Calculated properties

crystal & space group & system & functional & remark & result & experiment \\
\hline
Sn3HfO8 & Immm & - & r²SCAN+rVV10 & - & theoretical direct band gap 2.474 eV & - \\
Ba3As2P4N8O6 & P-1 & +2.4% uniaxial strain along [001], other dimensions held & r²SCANh & - & theoretical direct band gap 5.094 eV; E$_{strain}$ 4.976 meV/atom; tension-positive uniaxial stress 4.751 GPa & - \\
FrCsAt$_{2}$ & P4/mmm, #123 & - & SCAN0 & - & theoretical direct band gap 4.543 eV & - \\
zircon-type BVO & - & biaxial ε$_{∥}$ = +0.75%, (001) plane & vdW-DF-cx & - & theoretical direct band gap 2.792 eV & - \\
lithium indium selenide & I-42d, #122 & using the LiGaSe$_{2}$ cell parameters & GW (G0W0@r²SCAN) & - & theoretical direct band gap 3.207 eV & unstrained LiInSe2 (Pna21): band gap = 2.83 eV (298 K) \\
GaAl$_{2}$P$_{3}$ & P3m1, #156 & ε = +3% along [0001], all other strain components zero & HSE06@PBE & - & theoretical direct band gap 2.866 eV & - \\
NaICl$_{2}$ & C2/c, #15 & biaxial ε$_{∥}$ = +1%, (001) plane & r²SCAN & - & theoretical direct band gap 1.929 eV & - \\
bismuth(III) selenide & P-3m1, #164 & - & HSE03 & - & theoretical direct band gap 0.832 eV & Bi2Se3 (tetradymite type, R-3m): band gap = 0.28 eV \\
silicon dioxide & P2$_{1}$/c, #14 & biaxial ε$_{∥}$ = -1.6%, (001) plane & HISS & - & theoretical direct band gap 8.624 eV & unstrained SiO2 (P42/mnm): optical gap = 8.75 eV (single crystal, 290 K, optical absorption threshold) \\
bismuth(III) phosphate & Cmcm, #63 & - & HSE & - & theoretical direct band gap 5.503 eV & - \\
MgZn4SeTe4 & R3m & at 2 GPa & DD-RSH-CAM & - & theoretical direct band gap 2.180 eV & - \\
Cs2Be2PAs & P-6m2 & - & GGA-PBEsol & doubtful: the gap is so narrow that the bands may be crossed or inverted & theoretical direct band gap 0.617 eV & - \\